crystal & space group & system & measured & functional & remark & result \\
\hline
hexagonal Li$_2$CSe$_3$ & P6$_3$/mcm & neutral V$_{\mathrm{Se}}$, 36-atom cell & - & PBE & - & DOS near E$_F$ (about ±0.4 eV) 0.149 states/eV per atom \\
Ti2SiGe & Pmn21 & (100) surface, 9.2 Å film & - & LDA (VWN) & doubtful: it includes the strain energy of another functional's geometry & E$_{surf}$ 2.05 J/m² \\
CdZnO2 & P3m1 & - & - & PBEsol & - & V/N 13.8 Å^3/atom \\
trigonal ordered ZnS$_{0.5}$Se$_{0.5}$ & P3m1 & neutral V$_{\mathrm{Zn}}$ (next to 3 S and 1 Se), under +3% of biaxial strain in the (0001) plane, 36-atom cell & - & PBEsol & - & average nearest-neighbor outward relaxation at the defect site 0.034 Å; largest displacement magnitude among host-lattice atoms 0.177 Å \\
trigonal ordered In$_{0.5}$Ga$_{0.5}$P$_{0.5}$Sb$_{0.5}$ & P3m1 & Si$_{\mathrm{P}}$, under +2% of biaxial strain in the (0001) plane (on the ordered crystal's own axes), 25% Si & - & LDA & - & DOS near E$_F$ (about ±0.4 eV) 0.210 states/eV per atom \\
HfZrN2 & P4/mmm & - & - & PET-OMat-S (machine-learned potential) & - & V/N 11.9 Å^3/atom \\
ScBiSb$_2$Se$_3$Te$_3$ & - & Pb$_{\mathrm{Sb}}$ (next to 2 Se and 4 Te) in a sheet, 1 in 4 & - & SevenNet-0 (machine-learned potential) & - & substitution energy E$_{sub}$ -0.44 eV \\
(0001) rhombohedral GaInO$_3$ surface & R$\bar{3}$ & 14.1 Å film & - & r2SCAN & - & E$_{surf}$ 1.34 J/m² \\
YScN2 & P4/mmm & (110) surface, 4.7 Å film & - & PBEsol & - & electron affinity 2.56 eV \\
Ga3SbAs2 & P3m1 & neutral Sb vacancy (site 1 of 2), 48-atom cell & - & PBEsol & doubtful: the moment doesn't fit the electron count, so bands are partly filled on this k-mesh & M$_{tot}$ per cell 0.555 Bohr magnetons; largest local spin magnetic moment μ$_{spin}$ 0.046 Bohr magnetons \\
trigonal GaAl$_2$PAs$_2$ & P3m1 & - & - & PBE & - & calculated max. energy gap near E$_F$ 1.256 eV; calculated E$_{LUMO}$ − E$_{HOMO}$ 1.256 eV \\
monoclinic ordered MgS$_{0.25}$Se$_{0.5}$Te$_{0.25}$ & Cm & neutral V$_{\mathrm{S}}$, 32-atom cell, from the pure elements & - & r2SCAN & - & defect formation enthalpy ΔH$_f$ 4.78 eV \\
NiTeSe & P3m1 & (11-20) surface, 9.3 Å film & - & r2SCAN & doubtful: it includes the strain energy of another functional's geometry & E$_{surf}$ 0.65 J/m² \\
(110) tetragonal ordered Sc$_{0.5}$In$_{0.5}$N surface & P4/mmm & 4.6 Å film & - & HSE06 & - & electron affinity 3.45 eV \\
rhombohedral ordered Cd$_{0.5}$Hg$_{0.5}$Te & R3m & - & - & PET-MAD-S 1.6+D3(BJ) (machine-learned potential) & - & V/N 34.7 Å^3/atom \\
triclinic SnGeSi$_{22}$ & P1 & - & - & r2SCAN & - & m$_e$* 0.27 m_0 \\
(11$\bar{2}$0) trigonal HfTa$_2$O$_6$ surface & P$\bar{3}$m1 & 7.2 Å film & - & PBEsol & - & electron affinity 3.98 eV \\
(11$\bar{2}$0) trigonal CdBeSeTe surface & P3m1 & 8.3 Å film & - & PBE & - & E$_{surf}$ 0.21 J/m² \\
rhombohedral BiSbSe$_2$Te & R3m & I$_{\mathrm{Te}}$, 1 in 7 & - & revPBE+D3(BJ) & doubtful: it includes the strain energy of another functional's geometry & substitution energy E$_{sub}$ 0.09 eV \\
monoclinic SbAs$_7$ & Pm & P$_{\mathrm{As}}$ (site 7 of 7), 1 in 28 & - & PBE+D3(BJ) & - & substitution energy E$_{sub}$ 0.17 eV \\
(11$\bar{2}$0) rhombohedral ordered Mg$_{0.5}$Zn$_{0.5}$O surface & R$\bar{3}$m & 4.6 Å film & Mg0.5Zn0.5O (alloy, P63mc): band gap 4.5 eV (film) & PBE0@PBE & - & calculated band-gap energy 2.60 eV \\
orthorhombic BC$_2$N & Pmm2 & neutral N$_{\mathrm{B}}$, 32-atom cell & - & PBEsol & - & average nearest-neighbor outward relaxation at the defect site 0.092 Å; largest displacement magnitude among host-lattice atoms 0.176 Å \\
(11$\bar{2}$0) ferroelectric LiNbO$_3$ surface & R3c & 10.3 Å film & LiNbO3 (R3c): electron affinity 1.5 eV & PBEsol & - & electron affinity 3.87 eV \\
CuTiO2 & R-3m & (11-20) surface, 7.3 Å film & - & PBE & - & DOS near E$_F$ (about ±0.2 eV) 0.383 states/eV per atom \\